Computed values

When Na4PtIn (space group P63/mmc) is calculated with r²SCAN, the bulk modulus B is 20 GPa.

When ordered Mg$_{2.5}$Zn$_{0.5}$Sb$_2$ (space group Pm, no. 6) is calculated with r²SCAN, the formation energy is -0.42 eV per atom.

We ran HSE06 on B2 O9 Sb4 (space group Pmmn, no. 59) and found that its formation energy is -1.68 eV per atom.

We ran r2SCANh on NdNbO4 (space group P2/c) (remark: 4f levels left out) and found that its theoretical minimum direct energy gap is 5.12 eV and its bandgap calculated with spin–orbit coupling (SOC) is 4.75 eV.

When Au1 Ca1 Mg5 (space group Cmcm, no. 63) is calculated with r²SCAN, the density is 3.65 g cm⁻³, the energy relative to the most stable decomposition products is 12 meV atom⁻¹, the atomization energy per atom is 2.30 eV per atom and the density of states at the Fermi energy is 0.43 per eV per atom.

We ran r2SCAN+rVV10 on ullmannite-type BiIrTe and found that its shear modulus is 77 GPa and its Young's modulus (Y) is 191 GPa.

We ran r²SCAN on K1 O6 V1 W1 (space group Pna2$_1$, no. 33) and found that its magnetization M is 0.00 μ_B/atom.

When Cr3 Ni2 O12 Rb2 (space group P2$_1$3, no. 198) (temperature: 300) is calculated with r2SCAN+U (remark: without scattering by spins), the largest eigenvalue of κ$_{lat}$ (r2SCAN+U, phonon BTE, T = 300 K) is 0.90 W m⁻¹ K⁻¹, the average κ$_L$ at 300 K without isotope scattering (r2SCAN+U, phonon BTE) is 0.90 W m⁻¹ K⁻¹, the lattice thermal conductivity along the a axis at 300 K from the Boltzmann transport equation with r2SCAN+U is 0.90 W m⁻¹ K⁻¹, the lattice thermal conductivity along the b axis at 300 K (BTE, r2SCAN+U) is 0.90 W m⁻¹ K⁻¹ and the phonon thermal conductivity in the c direction at 300 K from the BTE with r2SCAN+U force constants is 0.90 W m⁻¹ K⁻¹.

We ran r²SCAN on Co3 Ge3 Mn2 V1 (space group Amm2, no. 38) and found that its site magnetic moment (max.) is 3.58 μB, its net magnetization is 1.25 T, its absolute value of the spin polarization at E$_F$ is 5 % and its energy of the lowest non-ferromagnetic order relative to the ferromagnetic state is 92 meV per magnetic atom.

When Co3 Mn1 (space group R$\bar{3}$m, no. 166) is calculated with r²SCAN, the site magnetic moment (max.) is 3.37 μB, the net magnetization is 2.29 T, the absolute value of the spin polarization at E$_F$ is 47 % and the energy of the lowest non-ferromagnetic order relative to the ferromagnetic state is 239 meV per magnetic atom. As measured, Co0.75Mn0.25 (alloy, Fm-3m) has an ordered moment of 0.6 μB (for Co, average moment) and a saturation moment per atom of 0.5 μB (magnetisation).

When wurtzite zinc oxide (temperature: 300) is calculated with Boltzmann equation in the hybrid HSE06, the HSE06 lattice thermal conductivity κ$_{lat}$ at 300 K, averaged over x, y and z is 56.7 W m⁻¹ K⁻¹, the HSE06 Boltzmann-transport lattice thermal conductivity κ$_l$ along the poorest-conducting direction at 300 K is 55.81 W m⁻¹ K⁻¹, the max-to-min anisotropy ratio of the phonon thermal conductivity at 300 K from HSE06 BTE calculations is 1.05, the mean relative phonon linewidth at 300 K (BTE, HSE06) is 0.90 % and the coherence (tunnelling) conductivity normalised to total κ$_L$ at 300 K (HSE06 + BTE) is 0.16 %. When ZnO (P63mc) is measured, the thermal conductivity is 60 W/(m K) (wurtzite, 300 K).

When GaGe2Si4As (space group I-4) is calculated with HSE06, the theoretical E$_g$ is 0.76 eV.

We ran an optimally tuned hybrid with spin-orbit coupling on Ba2 Sr1 Te3 (space group Immm, no. 71) and found that its theoretical E$_g$ is 2.77 eV.

We ran r²SCAN on the (201) face of Pd1 Sn1 Tm1 (space group Pnma, no. 62) and found that its γ$_{surf}$ is 1.25 J m-2.

When Pd3 Te4 (space group Fd$\bar{3}$m, no. 227) (nonmagnetic calculation) is calculated with r²SCAN, the atomic volume is 25.4 Å³ per atom.

When Ba4 Fe2 H15 K1 Li2 (space group P$\bar{3}$m1, no. 164) is calculated with r²SCAN, the bulk modulus B is 38 GPa.

When the (331) face of Co2 In1 Sc1 (space group Fm$\bar{3}$m, no. 225) is calculated with r²SCAN, the γ$_{surf}$ is 1.77 J m-2.

We ran PBEsol on Co2 Sc1 Si2 (space group I4/mmm, no. 139) and found that its atomic volume is 13.2 Å³ per atom.

When TlFe2Te2 (space group Cmmm) is calculated with r²SCAN, the magnetization M is 0.00 μ_B/atom.

We ran r2SCAN+DMFT at 600 K with a fixed double counting, paramagnetic, with an assumed rate for phonons on Al3 Mn4 Si5 (space group P4mm, no. 99) (double counting: fixed, bands: r2scan, kelvin: 600) (remark: with mostly assumed scattering) and found that its ρ(T = 600 K) calculated within DMFT is 279 micro-ohm cm.

When B4 Sc3 Zn1 (space group Pmmm, no. 47) is calculated with r²SCAN, the magnetization M is 0.00 μ_B/atom.

We ran HSE06 on Er2MoO6 (space group P2/c) (temperature: 300) and found that its lattice thermal conductivity along the most conductive direction at 300 K from the Boltzmann transport equation with HSE06 is 4.50 W m⁻¹ K⁻¹, its isotropic average of κ$_l$ at 300 K in the absence of isotopic disorder (HSE06 Boltzmann transport calculation) is 3.80 W m⁻¹ K⁻¹, its proportion of heat-carrying phonon scattering due to 4-phonon interactions at 300 K (Peierls-Boltzmann equation, HSE06 hybrid functional) is 4.4 %, its phonon mean free path at 50% cumulative lattice thermal conductivity at 300 K (BTE, HSE06) is 38.0 nm, its 300 K lattice thermal conductivity (LTC) along a from the Peierls–Boltzmann equation using HSE06 is 3.27 W m⁻¹ K⁻¹ and its b-axis lattice thermal conductivity at 300 K (HSE06, phonon BTE) is 4.50 W m⁻¹ K⁻¹.

We ran r²SCAN on Sc3NbB6 (space group Amm2) and found that its bulk modulus B is 192 GPa.

When the (21$\bar{3}$0) face of 4H-indium antimonide is calculated with r²SCAN, the γ$_{surf}$ is 0.44 J m-2.

When BaHg2As2 (space group Pnma) is calculated with r²SCAN, the density is 8.32 g cm⁻³, the energy relative to the most stable decomposition products is 32 meV atom⁻¹, the atomization energy per atom is 2.30 eV per atom and the density of states at the Fermi energy is 0.03 per eV per atom.

When Ca1 Ir4 Y1 (space group P$\bar{6}$m2, no. 187) is calculated with Eliashberg theory (on r2SCAN's linear response, with PBEsol's spin-orbit correction), the r2SCAN electronic specific heat coefficient γ, including any spin-orbit correction is 16.17 mJ/(mol K²), the anisotropic Eliashberg T$_c$ (r2SCAN, with any spin-orbit correction) is 1.0 K, the total EPC strength is 0.47, the isotropic Eliashberg T$_c$ (r2SCAN, SOC-corrected where applicable) is 0.8 K, the intrinsic London penetration depth from r²SCAN, with any correction for spin-orbit coupling is 91 nm and the r2SCAN superconducting coherence length in the clean limit, including any spin-orbit correction is 296 nm.

When Ag1 Nb1 S2 (space group R3m, no. 160) is calculated with r2SCAN+rVV10, the atomic volume is 18.5 Å³ per atom.

We ran r²SCAN on Al1 As1 Ge2 Si2 (space group P3m1, no. 156) and found that its bulk modulus B is 80 GPa.

When Zr2CN (space group R-3m) (spin-orbit: if heavy) is calculated with r²SCAN, the minimum over directions of the phonon-limited resistivity ρ at 300 K (r2SCAN, with SOC correction if any) is 12.59 micro-ohm cm, the ρ$_{max}$/ρ$_{min}$ over directions (r2SCAN, SOC-corrected where applicable) is 1.04, the phonon-limited electrical resistivity at 77 K from the Ziman formula is 0.80 micro-ohm cm, the temperature coefficient of the phonon-limited resistivity at 300 K (r2SCAN, with any spin-orbit correction) is 0.475 % per K, the Drude relaxation time at 300 K (r2SCAN, with any spin-orbit correction) is 8.9 fs and the plasma frequency ω$_p$ (r²SCAN, with any spin-orbit correction) is 6.55 eV.

We ran r²SCAN on Cd1 Mg5 S6 (space group C2/m, no. 12) and found that its bulk modulus B is 80 GPa.

We ran r²SCAN on GeS$_2$ (germanium disulfide) (space group C2/c, no. 15) and found that its high-frequency dielectric constant is 4.88.

We ran r²SCAN on CuAu-ordered GaAlN2 (space group P-4m2) (temperature: 300) and found that its highest principal lattice thermal conductivity (LTC) at 300 K from an r2SCAN phonon BTE calculation is 158.48 W m⁻¹ K⁻¹, its mean κ$_{lat}$ at 300 K with no phonon–isotope scattering (r2SCAN phonon BTE) is 154.78 W m⁻¹ K⁻¹, its four-phonon scattering rate of heat-carrying phonons normalized to their total rate at 300 K (Boltzmann equation, r2SCAN functional) is 2.1 %, its phonon MFP at 50% of cumulative κ$_L$ at 300 K from the Boltzmann transport equation with r2SCAN is 326.0 nm, its κ$_{lat}$ along the a axis at 300 K from the phonon Boltzmann equation in r2SCAN is 158.48 W m⁻¹ K⁻¹ and its κ$_{lat}$,b (300 K, BTE, r2SCAN) is 158.48 W m⁻¹ K⁻¹.